Compound	Space group	Case	Functional	Theoretical least direct gap [eV]	experiment
Sc3CrO6	R-3	-	PBE0	5.83	-
diamond-cubic Ge	Fd-3m	-	HSE06 hybrid DFT	0.73	-
InF3	R-3c	-	r²SCAN+D4	5.19	band gap = 8.2 eV
paratellurite (TeO2)	-	single point on the r2SCAN geometry	DD-RSH-CAM with spin-orbit coupling	4.85	smallest direct gap = 3.79 eV (alpha-TeO2 (paratellurite), powder, diffuse reflectance spectroscopy)